With rev-vdW-DF2, we obtain for a neutral Te vacancy (5-fold site) in Cs2Te3 in Cc (30-atom cell) a calculated largest gap near E_F of 0.397 eV and a calculated energy gap between occupied and unoccupied states of 0.397 eV.
Calculations on neutral V_Zr in HfZrO₄ in P4̄m2 (24-site supercell) with HSE06@PBE yield a calculated largest gap near E_F of 3.218 eV, a calculated energy gap between occupied and unoccupied states of 1.541 eV, a net spin magnetisation per cell of 4 Bohr magnetons and a maximum atom-resolved spin moment of 0.407 Bohr magnetons.
Calculations on neutral V_In in Sc₂InN₃ in I4/mmm (30-site supercell) with HSE (remark: doubtful: the moment doesn't fit the electron count, so bands are partly filled on this k-mesh) yield a calculated largest gap near E_F of 1.231 eV, a calculated energy gap between occupied and unoccupied states of 0.000 eV, a net spin magnetisation per cell of 1.748 Bohr magnetons and a maximum atom-resolved spin moment of 0.137 Bohr magnetons.
Calculations on neutral S_Ni in NiPS₃ in C2/m (30-site supercell) with B3LYP yield a calculated largest gap near E_F of 2.012 eV, a calculated energy gap between occupied and unoccupied states of 2.012 eV, a net spin magnetisation per cell of 2 Bohr magnetons and a maximum atom-resolved spin moment of 1.425 Bohr magnetons. In experiments on NiPS3 (C2/m), the optical gap is 1.8 eV (roughly, the onset of absorption above weak d–d peaks, between 10 and 400 K, by spectroscopic ellipsometry, on a single crystal).